First-principles data

## monoclinic Ga₂Na₂Se₃Te (space group #5), in the unit cell of Ag₂Ga₂Se₃Te
optB88-vdW results
computed E_g^dir: 1.937 eV

## orthorhombic MgSiAs₂ (space group #33)
r2SCANh results
computed E_g^dir: 2.449 eV
measured: MgSiAs2 (I-42d): band gap 1.83 eV

## tetragonal gallium nitride GaN (space group #136)
LDA results
computed E_g^dir: 1.945 eV
measured: GaN (wurtzite, P63mc): band gap 3.4 eV (optical)

## cubic ordered Hg₀.₂₅Zn₀.₇₅S (space group #215)
r²SCAN results
computed E_g^dir: 1.734 eV